Calculated properties

1. ordered Sc0.75Al0.25N (C2/m), (010) face, 7.7 Å slab: r2SCAN valence band maximum below the vacuum level 3.56 eV
2. wurtzite InN (P63mc), (11-20) surface, 7.1 Å film: HSE06 valence band maximum below the vacuum level 5.91 eV
3. strontium hexaboride (Pm-3m), (311) face, 5.0 Å slab: PBEsol valence band maximum below the vacuum level 3.58 eV
4. CuPt-ordered In0.5Ga0.5Sb, (11-20) face, 8.9 Å slab: PBE+D4 valence band maximum below the vacuum level 4.50 eV
5. In2GaAs3 (P3m1), (11-20) face, 8.4 Å slab: PBEsol valence band maximum below the vacuum level 4.96 eV
6. GeSe2 (Fdd2), (100) surface, 12.7 Å film: revTPSS valence band maximum below the vacuum level 5.49 eV
7. hexagonal Na3Sb (P63/mmc), (10-10) surface, 4.6 Å film: HSE06@PBE valence band maximum below the vacuum level 3.16 eV; vs experiment: Na3Sb (P63/mmc): ionisation energy = 3.1 eV (film, effective photoemission threshold of photocathode)
8. GaNO4 (I-4), (100) face, 9.1 Å slab: HSE06@PBE valence band maximum below the vacuum level 9.17 eV
9. Sr2MgWO6 (I4/m), (100) surface, 5.6 Å film: PBE valence band maximum below the vacuum level 4.85 eV
10. ordered InTe0.5S0.5, nanosheet: PBEsol valence band maximum below the vacuum level 5.74 eV
11. brucite (MgH2O2), nanosheet, 2 layers thick: PBEsol+D3 valence band maximum below the vacuum level 4.43 eV
12. vanadyl molybdate (P4/n), nanosheet, 2 layers thick: r2SCAN+D3(BJ) valence band maximum below the vacuum level 6.44 eV
13. rhombohedral antimony selenide, nanosheet, 1-layer-thick film: PBE+D4 valence band maximum below the vacuum level 5.38 eV; vs experiment: Sb2Se3 (orthorhombic, Pbnm setting, Pnma): ionisation energy = 5.13 eV ((100) face, XPS valence band edge and secondary electron cut-off)
14. Zn3O2S (Imm2), (100) surface, 7.0 Å film: HSE06@PBE valence band maximum below the vacuum level 7.31 eV
15. chalcopyrite silver gallium sulfide (I-42d), (110) face, 6.1 Å slab: PBE valence band maximum below the vacuum level 6.00 eV
16. NaBiS2, (11-20) film, about 8 Å thick ({110} on the underlying cubic axes), with Y for the outermost Bi: PBE valence band maximum below the vacuum level 5.01 eV
17. SiGe (C2/m), (100) surface, 11.9 Å film, hydrogen-capped: PBEsol valence band maximum below the vacuum level 4.41 eV
18. IrSbTe (Pca21), (010) face, 12.8 Å slab: LDA valence band maximum below the vacuum level 5.17 eV
19. ordered Ge0.25Si0.75O2 (Immm), (001) face, 9.2 Å slab: HSE06@PBE valence band maximum below the vacuum level 8.86 eV
20. scheelite-type NaO4I (I41/a), (001) face, 14.7 Å slab: PBE0@PBE valence band maximum below the vacuum level 9.96 eV
21. AlAs, (10-10) film, about 14 Å thick, with Sb for the outermost As: LDA valence band maximum below the vacuum level 4.48 eV
22. boron nitride (F-43m), (110) face, 11.5 Å slab: HSEsol valence band maximum below the vacuum level 7.58 eV
23. tetragonal yttrium oxychloride (P4/nmm), (100) face, 9.8 Å slab: PBEsol valence band maximum below the vacuum level 5.99 eV
24. copper gallium sulfide (P3m1), (11-20) face, 3.7 Å slab: PBEsol valence band maximum below the vacuum level 5.53 eV
25. cubic diamond (carbon), (110) face, hydrogen-terminated film, 5.0 Å thick: HSE06@PBE valence band maximum below the vacuum level 4.07 eV
26. stishovite (silica) (P42/mnm), (101) face, 6.8 Å slab: PBEsol valence band maximum below the vacuum level 7.12 eV; vs experiment: SiO2 (amorphous): ionisation energy = 9.4 eV
27. In2AsP (P3m1), (11-20) surface, 4.2 Å film: LDA valence band maximum below the vacuum level 5.57 eV
28. ordered Ga0.6Al0.4As (Imm2), (100) face, 6.1 Å slab: HSE06@PBE valence band maximum below the vacuum level 5.54 eV
29. Hf2ZrS6 (P-31m), sheet, 2 layers: PBE valence band maximum below the vacuum level 6.34 eV
30. ordered SnS1.5Se0.5, neutral antisite Se on the S sublattice (SeS) (site 1 of 3) in a sheet, cell size N_atoms = 36: revPBE valence band maximum below the vacuum level 6.19 eV
31. alpha-tin monoxide (P4/nmm), nanosheet, 1-layer-thick film: PBE+D3 valence band maximum below the vacuum level 5.22 eV; vs experiment: SnO (P4/nmm): ionisation energy = 4.65 eV (film, p-type, measured in air, photoelectron spectroscopy in air)
32. wurtzite GaAs (P63mc), (11-20) surface, 6.0 Å film: PBEsol valence band maximum below the vacuum level 5.34 eV; vs experiment: GaAs (F-43m): ionisation energy = 5.5 eV (photoemission threshold)